We ran BEEF-vdW on the neutral H interstitial (H_i) in RhNi [I41/amd] (Rh-rich limit, 36-atom supercell) (remark: doubtful: it includes the strain energy of another functional's geometry) and found that its defect formation energy is 0.5 eV.
When Au6CuAl2 [Fmmm] is calculated with DFT (PBEsol), the elastic Debye temperature is 181.7 K.
When Ag2CdSiS4 [I-42m] is calculated with r2SCAN+SOC, the theoretical smallest direct gap is 1.530 eV. In the lab, Ag2CdSiS4 (Pmn21) shows a band gap of 2.56 eV (powder, diffuse reflectance).
We ran PET-MAD-S 1.6 (machine-learned potential) on La3Al3Si(010) surface [Imm2] (8.8 Å thick layer) and found that its surface energy is 1.2 J/m2.
When a neutral La vacancy (V_La) in La2Pt4CuSi3 [C222] (relative to the pure elements, supercell of 40 atoms) is calculated with r2SCAN meta-GGA (remark: doubtful), the defect formation energy is 4.9 eV.
We ran HSE06 hybrid DFT on a neutral In-on-Zn antisite in SrRhZnIn [R3m] (32-atom cell) (remark: doubtful: the average over energy may be far from the value at the Fermi level itself, and can even change the other way) and found that its density of states within about 0.4 eV of the Fermi level is 0.447 states/eV per atom.
When a neutral Te vacancy (V_Te) (next to 3 Ga) in Ga2AlTe3 [C2/m] (relative to the pure elements, supercell of 36 atoms) is calculated with SevenNet-0+D3(BJ) (machine-learned potential), the defect formation energy is 1.6 eV.
When beta-Nb2C is calculated with HISS, the density of states within about 0.4 eV of the Fermi level is 0.313 states/eV per atom.
We ran rSCAN on Hf3Cu4SiGe [P-6] and found that its density of states within about 0.4 eV of the Fermi level is 0.314 states/eV per atom.
We ran r2SCAN meta-GGA on Ga substituting for In in La7In [Fm-3m] (1 in 4) and found that its lattice constant a is 10.26 Å, its mean distance from the doped site to its 12 nearest neighbours is 3.510 Å and its change in volume per atom is -1.005 %.
We ran SOGGA on BaPd2Ga(11-20) surface [R-3m] (13.1 Å thick layer) and found that its density of states within about 0.2 eV of the Fermi level is 0.559 states/eV per atom.
When a Ru substitutional on Co (Ru_Co) (site 1 of 3) in La2Co5B4 [Fmmm] (sublattice concentration 1/15) is calculated with r2SCAN+rVV10, the substitution energy is -0.7 eV.
When Y3Ni2Zn [P4/mmm] is calculated with OFR2, the density of states within about 0.4 eV of the Fermi level is 0.684 states/eV per atom.
We ran rev-vdW-DF2 on BaCuN [P42/mmc] and found that its theoretical gap between filled and empty levels is 0.000 eV.
When Ga5PAs2Sb2 [I-4m2] is calculated with SevenNet-0 (machine-learned potential), the shear modulus (Hill average) is 19.32 GPa, the Young's modulus (Hill average) is 51.31 GPa, the elastic constant C11 is 77.82 GPa, the elastic constant C12 is 30.18 GPa, the elastic constant C13 is 39.72 GPa and the elastic constant C33 is 73.69 GPa.
When BaPtIn3 [P4/nmm] is calculated with HSE06 hybrid DFT (remark: doubtful), the density of states within about 0.2 eV of the Fermi level is 0.470 states/eV per atom.